At the PBE0-1/3 level, AcKSe$_{2}$ in R-3m, rhombohedral shows a calculated smallest direct gap of 4.877 eV.
According to DFT (PBEsol), ScNbO$_{4}$ (scandium orthoniobate) in C2/m, monoclinic has a calculated smallest direct gap of 3.724 eV. As measured, ScNbO4 (monoclinic wolframite-type, P2/c) has a band gap of 4.8 eV (powder, UV-vis diffuse reflectance).
At the r2SCAN meta-GGA level, Be$_{3}$Se$_{4}$Zn in P-43m, cubic shows a calculated smallest direct gap of 3.166 eV.
According to HSE06 hybrid DFT, BaCaOTe in P63mc has a calculated smallest direct gap of 3.090 eV, a hole mass (harmonic mean over directions) of 0.821 m_e, a shear modulus (Hill average) of 15.63 GPa, a Young's modulus (Hill average) of 41.29 GPa, an elastic constant C11 of 52.76 GPa and an elastic constant C12 of 29.89 GPa.